Computed values

In the lab, V3Si (Pm-3n) shows a volume of 13.24 Å³/atom (diffraction). We ran DFT (PBEsol) on A15 V$_{3}$Si (space group Pm$\bar{3}$n) and found that its mean atomic volume is 13 Å³ per atom. We ran DFT (PBEsol) on IrCu$_{2}$Al$_{3}$ (space group Fmm2) and found that its mean atomic volume is 14 Å³ per atom. When MnFe$_{6}$Pt$_{2}$Pd (space group P4mm) is calculated with DFT (PBEsol), the mean atomic volume is 12 Å³ per atom. We ran PET-MAD-S 1.6 (machine-learned potential) on TaMo$_{3}$As$_{4}$ (space group P$\bar{6}$m2) (uniaxial strain ε = +2% along [0001]) and found that its mean atomic volume is 17 Å³ per atom. When TaMoS$_{3}$Te (space group P3m1) is calculated with r2SCAN+rVV10, the mean atomic volume is 21 Å³ per atom. When RuNiAl$_{2}$ (space group I4/mmm) is calculated with DFT (PBEsol), the mean atomic volume is 13 Å³ per atom. We ran DFT (PBEsol) on AlGaB2N4 (space group P-42m) and found that its mean atomic volume is 8 Å³ per atom. In the lab, SiC (P3m1) shows a volume of 10.34 Å³/atom (diffraction). We ran PET-OMat-S (machine-learned potential) on 15R-SiC (space group R3m) and found that its mean atomic volume is 11 Å³ per atom. We ran DFT (PBE) on TiSiO$_{4}$ (space group P6$_{3}$mc) ((0001) biaxial strain, ε = -0.5%) and found that its mean atomic volume is 21 Å³ per atom. We ran rev-vdW-DF2 on ordered PtS$_{0.75}$Se$_{1.25}$ (space group P3m1) (P3m1 chemical order, 25% hetero-pairs) and found that its mean atomic volume is 20 Å³ per atom. In the lab, Ta (P-421m) shows a volume of 18.44 Å³/atom (295 K, diffraction). When face-centered cubic Ta is calculated with EAM (force field), the mean atomic volume is 18 Å³ per atom. We ran DFT (PBEsol) on AsTe (space group Fm-3m) and found that its mean atomic volume is 25 Å³ per atom. When Sr$_{2}$SnNbO$_{6}$ (space group P4/mmm) is calculated with r2SCAN meta-GGA, the mean atomic volume is 13 Å³ per atom. When ZrTi$_{2}$MoSi$_{8}$ (space group C222) is calculated with PET-OMAD-S (machine-learned potential), the mean atomic volume is 14 Å³ per atom. In the lab, LuN (Fm-3m) shows a volume of 13.53 Å³/atom (diffraction). When B1 LuN is calculated with PET-OMat-S (machine-learned potential), the mean atomic volume is 13 Å³ per atom. When YAl$_{2}$BN$_{4}$ (space group Pm) is calculated with DFT (PBE), the mean atomic volume is 12 Å³ per atom.